When CdHg$_{2}$S$_{2}$Se in R3m (biaxial ε$_{∥}$ = -0.75%, (0001) plane) is calculated with GAM, the energy relative to the unstrained cell is 1.028 meV/atom and the mean in-plane stress, positive in tension is -0.582 GPa.
We ran SevenNet-l3i5 (machine-learned potential) on ZrSiSe$_{4}$ in I4$_{1}$/a and found that its shear modulus (Hill average) is 26.90 GPa, its Young's modulus (Hill average) is 72.65 GPa, its elastic constant C11 is 134.0 GPa, its elastic constant C12 is 60.99 GPa, its elastic constant C13 is 57.88 GPa and its elastic constant C33 is 110.8 GPa.
We ran DFT (PBEsol) on Ca$_{2}$MgCo$_{2}$ in Immm (keeping the Ca$_{2}$MgRh$_{2}$ lattice) and found that its mean distance to the nearest neighbour is 2.620 Å and its mean distance from the Co site to its 3 nearest neighbours is 2.573 Å.
We ran HSE06 hybrid DFT on TiMnO3 in R3c (at 10 GPa) and found that its calculated band gap is 2.9 eV.
When CoNi$_{2}$Hg in P4/mmm (keeping the CoNi$_{2}$Zn lattice) is calculated with r2SCAN meta-GGA, the longitudinal speed of sound in a polycrystal is 5.996 km/s, the transverse speed of sound in a polycrystal is 2.789 km/s and the elastic Debye temperature is 418.8 K.
When SrPd$_{2}$Si$_{2}$ in P4/nmm is calculated with PBEsol+U, the density of states within about 0.2 eV of the Fermi level is 0.457 states/eV per atom.
We ran DFT (PBEsol) on FeBi$_{2}$PbO$_{6}$ in R3 (R3 ordering, 29% unlike pairs) (remark: doubtful: the cells may be in different spin or electronic states, so their differences needn't come from the stated change) and found that its volume is 14 Å³/atom.
We ran SevenNet-l3i5 (machine-learned potential) on Mo$_{2}$CoAg in Pmm2 and found that its lowest optical phonon at the zone centre (negative if imaginary) is 14.61 cm⁻¹.
When CuGaTe$_{2}$ in Pm (biaxial ε$_{∥}$ = +0.8%, (001) plane) is calculated with HSE06+D3(BJ), the calculated band gap is 0.5 eV. In the lab, unstrained CuGaTe2 (chalcopyrite, I-42d) shows a band gap of 1.24 eV (direct).
When PdSn$_{4}$ in Ccce (+3% [100] uniaxial strain, lateral dimensions fixed) is calculated with vdW-DF-C09 (remark: doubtful), the density of states within about 0.2 eV of the Fermi level is 0.433 states/eV per atom.
When EuAuP in I$\bar{4}$m2 is calculated with DFT (PBEsol), the volume is 21 Å³/atom. Experimentally, EuAuP (P63/mmc) has a volume of 22.17 Å³/atom (diffraction).
When Fe$_{3}$B$_{2}$ in P4/mbm (at p = 6 GPa) is calculated with PBEsol+DMFT, the largest lasting moment of a d shell in the paramagnet is 1.032 μB, the largest instantaneous moment of a d shell is 1.990 μB and the mass enhancement of the quasiparticles is 2.602.
We ran rVV10 on TaMo$_{3}$S$_{8}$ in Imm2 and found that its volume is 19 Å³/atom.
When cubic Laves phase NbCr$_{2}$ (+1% uniaxial deformation along [110]) is calculated with r2SCAN meta-GGA, the density is 7.954 g/cm³, the mean distance to the nearest neighbour is 2.572 Å, the shortest distance from Cr to its first shell of neighbours is 2.434 Å, the longest distance from Cr to its first shell of neighbours is 2.463 Å and the mean transverse strain is -0.385 %. In experiments on unstrained NbCr2 (Fd-3m), the density is 7.76 g/cm³.
We ran HSE06+D3(BJ) on Te$_{2}$Se in P6$_{3}$mc (input structure in space group P63mc) (remark: doubtful: it includes the strain energy of another functional's geometry) and found that its formation energy is 0.1 eV/atom.
When Cd$_{5}$MgSe$_{4}$Te$_{2}$ in P3m1 (+1.6% uniaxial deformation along [11$\bar{2}$0]) is calculated with DFT (PBEsol), the energy relative to the unstrained cell is 0.864 meV/atom and the uniaxial stress, positive in tension is 0.633 GPa.
We ran HSE06 hybrid DFT on ZnSc$_{4}$As$_{4}$S in R3m and found that its volume is 27 Å³/atom.
We ran DFT-LDA on SiO2 in P21 and found that its volume is 13 Å³/atom. In the lab, SiO2 (P3121) shows a volume of 12.58 Å³/atom (diffraction).
We ran HSE06 hybrid DFT on K2CuAuCl6 in I4/mmm (+1% biaxial strain in the (001) plane) and found that its calculated smallest direct gap is 1.297 eV, its energy relative to the unstrained cell is 0.101 meV/atom and its mean in-plane stress, positive in tension is 0.352 GPa.
We ran DFT-LDA on CdHgSi$_{2}$P$_{4}$ in I$\bar{4}$ (keeping the MgHgSi$_{2}$P$_{4}$ lattice) and found that its hole mass (harmonic mean over directions) is 0.239 m_e.
When C$_{11}$H$_{6}$ClO$_{3}$P in P$\bar{1}$ (at p = 1.5 GPa) is calculated with HSE06+D3(BJ), the calculated smallest direct gap is 3.281 eV.
We ran rSCAN on CoNi$_{3}$Ge$_{2}$Si$_{2}$ in Pm and found that its density of states within about 0.2 eV of the Fermi level is 0.289 states/eV per atom.
We ran HSE06 hybrid DFT on InGa$_{2}$N$_{2}$Sb in P3m1 (keeping the InAl$_{2}$N$_{2}$Sb lattice) and found that its density of states within about 0.2 eV of the Fermi level is 0.129 states/eV per atom.
When LaNi$_{2}$S$_{4}$ in I4$_{1}$/a (FM) is calculated with optB88-vdW, the largest spin moment on one atom is 0.283 μB.
When HgZn$_{3}$S$_{2}$Se$_{2}$ in Pmm2 is calculated with DFT (PBEsol), the bulk modulus is 67 GPa.
We ran MS-PBEl on Cs5CoSeO2 in #123 and found that its electron effective mass is 0.66 m_e.
When PdGeSi in P4/nmm is calculated with r2SCAN meta-GGA, the density is 6.844 g/cm³, the mean distance to the nearest neighbour is 2.521 Å, the lattice constant a is 4.245 Å, the lattice constant c is 5.578 Å and the mean distance from the Ge site to its 4 nearest neighbours is 2.603 Å.
We ran DFT (PBEsol) on CsLiTeBr$_{4}$Cl$_{2}$ in C2 (remark: doubtful) and found that its hole mass (harmonic mean over directions) is 5.491 m_e.
When C12H8AgN5Te3 in C2 is calculated with rVV10 (remark: doubtful: the cell isn't fully relaxed), the electron effective mass is 2.44 m_e.
We ran DFT (PBEsol) on V$_{3}$MoC$_{4}$ in I4/mmm and found that its bulk modulus is 337 GPa.
When Fe$_{13}$Ge$_{3}$ in Pm$\bar{3}$m (biaxial ε$_{∥}$ = +1.5%, (001) plane) is calculated with r2SCAN meta-GGA, the density of states within about 0.4 eV of the Fermi level is 0.628 states/eV per atom, the spin polarisation near the Fermi level is -43.93 % and the largest spin moment on one atom is 2.890 μB.
When hexagonal Al$_{4}$SiC$_{4}$ (at p = 1.5 GPa) is calculated with r2SCAN-L, the calculated smallest direct gap is 1.991 eV. Experimentally, Al4SiC4 (hexagonal wurtzite-type Al4SiC4, P63mc) at ambient pressure has a smallest direct gap of 3.2 eV (phase modulated spectroscopic ellipsometry).